Hf3 In3 Ti2 (Immm, No. 71)
functional: PET-MAD-S 1.6 (machine-learned potential)
volume: 20.4 Å³/atom

Mo3 Ru4 Zn1 (R-3m, No. 166)
functional: HSE06
volume: 14.2 Å³/atom

Hg1 Mg1 Se4 Zn2 (Aem2, No. 39)
functional: HSE06
volume: 25.4 Å³/atom

C5H4F2OS2 (C2/c, No. 15), +0.5% (100) biaxial strain
functional: HSE06+D3
volume: 13.3 Å³/atom

Cu2 Mg1 S1 Se3 Si1 (Cm, No. 8), +0.8% (001) biaxial strain
functional: HSE06
volume: 21.5 Å³/atom

O2 Pb1 (C2/m, No. 12)
functional: PBEsol
volume: 14.7 Å³/atom
observed: O2 Pb1 (P42/mnm): volume = 13.87 Å³/atom (diffraction)

orthorhombic inverse perovskite Sr3SiO
functional: r2SCAN
volume: 25.8 Å³/atom
observed: volume = 25.54 Å³/atom (diffraction)

Al7 Cd1 Ir2 Sr2 (P2/m, No. 10)
functional: HSE06
volume: 20.5 Å³/atom

Fe4 Pd3 Pt1 (I4/mmm, No. 139), ferromagnetically ordered
functional: PBEsol
volume: 13.2 Å³/atom

Ca1 O3 Zn2 (Immm, No. 71), pressure: 5 GPa
functional: MACE-MPA-0 (machine-learned potential)
volume: 11.6 Å³/atom

Cr1 Ti1 V2 (Immm, No. 71)
functional: PBEsol
volume: 13.2 Å³/atom

rutile TaO2 (P42/mnm), +0.75% uniaxial strain along [100]
functional: PET-MAD-S 1.6 (machine-learned potential)
volume: 11.7 Å³/atom
observed: unstrained TaO2 (I41/a): volume = 11.31 Å³/atom (diffraction)

Al3 As2 B4 P5 (Imm2, No. 44), +0.75% (010) biaxial strain
functional: rMS-RPBEl
volume: 16.2 Å³/atom

Hf2 O1 (P42/mnm, No. 136)
functional: r2SCAN
remark: doubtful
volume: 15.4 Å³/atom

As1 Au4 Bi2 P1 Sr4 (P3m1, No. 156)
functional: PET-MAD-S 1.6 (machine-learned potential)
volume: 27.1 Å³/atom

LiBa2PtO6 (P4/mmm), P4/mmm order with 67% unlike pairs
functional: r2SCAN
volume: 13.4 Å³/atom

VRe (P21/m)
functional: r2SCAN
volume: 13.9 Å³/atom

Fe1 In5 Ru4 (P4/mmm, No. 123), pressure: 7.5 GPa
functional: PBEsol
volume: 15.4 Å³/atom

Co4 Ga1 N2 Zn1 (P-6m2, No. 187)
functional: r2SCAN
volume: 10.0 Å³/atom

Al1 La1 Mg1 Y1 (P42/mmc, No. 131)
functional: PBEsol
volume: 26.1 Å³/atom

TaNbO5 (Pm)
functional: r2SCAN
volume: 13.8 Å³/atom

As2 B3 Ga1 N1 P1 (Cm, No. 8)
functional: GFN1-xTB (tight binding)
volume: 12.8 Å³/atom

wurtzite ZnSe (P63mc), started as wurtzite
functional: SevenNet-l3i5 (machine-learned potential)
volume: 23.7 Å³/atom
observed: volume = 22.39 Å³/atom (diffraction)

Li2 Mg1 S3 Se1 Zr1 (Pm, No. 6)
functional: vdW-DF-cx
volume: 18.6 Å³/atom

Ge2 Ni3 Pd1 (P4mm, No. 99)
functional: r2SCAN
volume: 12.9 Å³/atom

Co1 Fe5 Mn2 (Imm2, No. 44)
functional: MACE-MPA-0 (machine-learned potential)
volume: 10.9 Å³/atom

O3 Pb1 Te1 (P21/c, No. 14)
functional: r2SCAN
volume: 18.2 Å³/atom
observed: O3 Pb1 Te1 (C2/c): volume = 17.46 Å³/atom (295 K, diffraction)

Co1 H6 La1 (R-3m, No. 166)
functional: PET-OMat-S (machine-learned potential)
volume: 8.4 Å³/atom

Al1 As7 Ga2 In5 P1 (Pm, No. 6)
functional: PET-MAD-S 1.6 (machine-learned potential)
volume: 25.9 Å³/atom

Ga1 In1 S1 Te1 (Ima2, No. 46), pressure: 4.5 GPa
functional: PBEsol
volume: 22.7 Å³/atom

Al3 Ga1 Mn4 (Pmmm, No. 47), ferromagnetically ordered
functional: r2SCAN
volume: 13.4 Å³/atom

Hf3 O2 P4 Zr1 (Amm2, No. 38)
functional: r2SCAN
volume: 25.8 Å³/atom